{"formula": "Pd6PbBi", "sg": "No. 123", "xc": "r2SCAN", "average volume per atom [Å^3/atom]": 17}
{"formula": "Rh2FeAl", "sg": "No. 225", "xc": "r2SCAN", "average volume per atom [Å^3/atom]": 13}
{"formula": "LiCuCoF6", "sg": "No. 7", "xc": "r2SCAN", "average volume per atom [Å^3/atom]": 11}
{"formula": "LaCo2As2", "sg": "No. 129", "measured": "LaCo2As2 (I4/mmm): volume 17.21 Å³/atom (298 K, diffraction)", "xc": "PBE", "average volume per atom [Å^3/atom]": 17}
{"formula": "MgFe(SO4)2", "sg": "No. 12", "xc": "r2SCAN+U", "average volume per atom [Å^3/atom]": 11}
{"formula": "CePd4Sb12", "sg": "No. 204", "xc": "r2SCAN", "average volume per atom [Å^3/atom]": 26}
{"formula": "MgBeAlB13", "sg": "No. 12", "xc": "r2SCAN", "average volume per atom [Å^3/atom]": 8}
{"formula": "sodium borofluoride", "sg": "No. 31", "measured": "NaBF4 (Cmcm): volume 12.11 Å³/atom (diffraction)", "xc": "HSE06", "average volume per atom [Å^3/atom]": 13}